Calculations on Cs<sub>2</sub>Sr<sub>3</sub>Ge<sub>2</sub>Si<sub>6</sub> [R-3m] with DFT (r2SCAN) yield a magnetic moment of 0.00 μB per atom.
With DFT (r2SCAN), we obtain for EuThF<sub>6</sub> [P-6m2] a magnetic moment of 0.88 μB per atom.
With DFT (r2SCAN), we obtain for Y2Fe3Co14 [R-3m] a magnetic moment of 1.64 μB per atom.
Calculations on ordered PtSe<sub>0.25</sub>S<sub>0.75</sub> [P-4m2] with r2SCAN+D4 yield a magnetic moment of 0.00 μB per atom.
Calculations on BaSc<sub>2</sub>OF<sub>6</sub> [Cmcm] with DFT (r2SCAN) yield a magnetic moment of 0.00 μB per atom.
Calculations on BaPa2O6 [Fm-3m] with DFT (r2SCAN) yield a magnetic moment of 0.00 μB per atom.
With DFT (r2SCAN), we obtain for Li<sub>2</sub>NbH<sub>7</sub> [P2<sub>1</sub>/m] a magnetic moment of 0.00 μB per atom.
With r2SCAN+rVV10, we obtain for Ba<sub>2</sub>SrI<sub>6</sub> [P-3] a magnetic moment of 0.00 μB per atom.
Calculations on UPS [I4/mmm] with r2SCAN+rVV10 (remark: the magnetic order is undecided) yield a magnetic moment of 0.80 μB per atom. When UPS (P4/nmm) is measured, the saturation moment per atom is 0.3467 μB (5 K, spontaneous moment from easy-axis magnetisation).
With r2SCAN+D4, we obtain for As<sub>3</sub>OS<sub>5</sub>I [P-1] a magnetic moment of 0.00 μB per atom.
Calculations on MgAu2S2 [I-42d] with DFT (r2SCAN) yield a magnetic moment of 0.00 μB per atom.
With r2SCAN+rVV10, we obtain for NbBO4 [I41/a] a magnetic moment of 0.00 μB per atom.
Calculations on VOF2 [Cc] with r2SCAN+U yield a magnetic moment of 0.00 μB per atom.
Calculations on ZrPCl [Pmmn] with vdW-DF3-opt2 yield a magnetic moment of 0.00 μB per atom.
Calculations on CsMnPd<sub>3</sub>As<sub>2</sub> [Pnma] with r2SCAN+rVV10 yield a magnetic moment of 0.00 μB per atom.
Calculations on CrVAs2 [Pmn2_1, #31] with DFT (PBEsol) yield a magnetic moment of 0.00 μB per atom.
With DFT (r2SCAN), we obtain for Si3N4 [Cmc21] a magnetic moment of 0.00 μB per atom.
Calculations on MoN<sub>2</sub>Cl<sub>4</sub> [I4/m] with r2SCAN+U+rVV10 yield a magnetic moment of 0.00 μB per atom.
With DFT (r2SCAN), we obtain for V<sub>6</sub>FeP [I4/mmm] a magnetic moment of 0.08 μB per atom.
Calculations on Cs<sub>2</sub>NiO<sub>3</sub> [Cmme] with r2SCAN+rVV10 yield a magnetic moment of 0.00 μB per atom.
With r2SCAN+rVV10, we obtain for CsInSn<sub>2</sub>Te<sub>6</sub> [P1] a magnetic moment of 0.00 μB per atom.
With DFT (PBE), we obtain for ordered AgTe<sub>0.5</sub>S<sub>0.5</sub> [Pca2<sub>1</sub>] a magnetic moment of 0.00 μB per atom.
With r2SCAN+rVV10, we obtain for CsHgP [P6<sub>3</sub>/mmc] a magnetic moment of 0.00 μB per atom.
With DFT (PBE), we obtain for OsIn<sub>2</sub>Ga [P4<sub>2</sub>/mnm] a magnetic moment of 0.00 μB per atom.
With DFT (r2SCAN), we obtain for ordered FeSe<sub>1.5</sub>S<sub>0.5</sub> [Pm] a magnetic moment of 0.00 μB per atom.
Calculations on CdNiTeO6 [R3] with r2SCAN+U yield a magnetic moment of 0.00 μB per atom.
With DFT (r2SCAN), we obtain for K<sub>9</sub>(CN<sub>2</sub>)<sub>4</sub>(N<sub>3</sub>) [P-1] a magnetic moment of 0.00 μB per atom.
Calculations on K<sub>4</sub>ZnSb<sub>2</sub> [R-3m] with DFT (PBE) yield a magnetic moment of 0.00 μB per atom.
With r2SCAN+U+rVV10, we obtain for CrVI<sub>2</sub>Cl<sub>2</sub> [C2/c] a magnetic moment of 0.00 μB per atom.
With HSEsol, we obtain for Li<sub>4</sub>LaBr<sub>5</sub> [R3m] a magnetic moment of 0.00 μB per atom.
With DFT (r2SCAN), we obtain for TmS2 [P21/c] (remark: 4f moments left out) a magnetic moment of 0.00 μB per atom.
With DFT (r2SCAN), we obtain for Ba3AsAt3 [Pmmm] a magnetic moment of 0.00 μB per atom.